formula, space group, case, theory, remark, calculated energy band gap [eV], observed
La3AuGa2, P4/mmm, -, HSE12, -, 0.00, -
Mg2Hg2Se3Te, R3m, +1% biaxial strain parallel to (11-20), PBEsol, -, 0.00, -
WTaGeSi3, Amm2, -, HSEsol, -, 0.00, -
Pb3SnS3Se, R3m, -, HLE17, doubtful: the cell may not be fully relaxed, 1.01, -
MgAu2F8, C2/m, -, LDA, -, 1.27, -
Ga2AlN2As, Cm, -, HSE06, doubtful, 0.33, -
α′-Ag3In, Pm-3m, applied [001]–[110] shear of +1.12%, r2SCAN, -, 0.00, -
Sr4Te2Br3Cl, Cm, -, HSE06+D3(BJ), -, 3.75, -
SC16 AlAs, -, -, HSE06, -, 1.02, "AlAs (zinc blende, F-43m): band gap 2.1 eV (photoresponse of surface barrier contact)"
Ag3BiSe4, C2/m, -, HSEsol, -, 0.00, -
ZrSnS2Se2, Imm2, -, HSE06, -, 0.72, -
alpha-cristobalite GeO2, -, -1% biaxial strain parallel to (100), PBEsol, -, 3.37, "unstrained GeO2 (rutile, P42/mnm): band gap 4.68 eV (10 K, optical absorption)"
Cd2STe, P-4m2, -, r2SCAN, -, 0.92, -
K2FeGeTe4, I-42m, under uniaxial strain of -0.5% in the [001] direction, r2SCAN+rVV10, doubtful: the gap is so narrow that the bands may be crossed or inverted, 0.07, -
CuGe2Te3, Imm2, -, HSE06, -, 0.00, -
W4Ru3, R3m, cell parameters taken from W4Mo3, HSE06, -, 0.00, -
InGeTe2, R-3m, -, WC+SOC, -, 0.00, -
Ru2HfGe2, I4/mmm, -, r2SCAN, -, 0.00, -
Sc2PdGa3, P3m1, -, HISS, -, 0.00, -
Ta2Se3, P21/m, +1.2% biaxial strain parallel to (100), PBEsol, -, 0.00, -
MgTiO3, Cmcm, cell parameters taken from MgSiO3, TASK, -, 2.45, "unstrained MgTiO3 (geikielite, R-3): band gap 3.7 eV"
AsSeCl, P3m1, +1.5% biaxial strain parallel to (0001), revM11, -, 5.83, -
GaAl2N3, Immm, under uniaxial strain of -2.4% in the [010] direction, GLLB-SC, -, 4.94, "GaAl2N3 (alloy, P63mc): band gap 4.87 eV (film, optical transmittance and reflectance)"
RbHS, Cmcm, -2% biaxial strain parallel to (001), BEEF-vdW, -, 3.13, -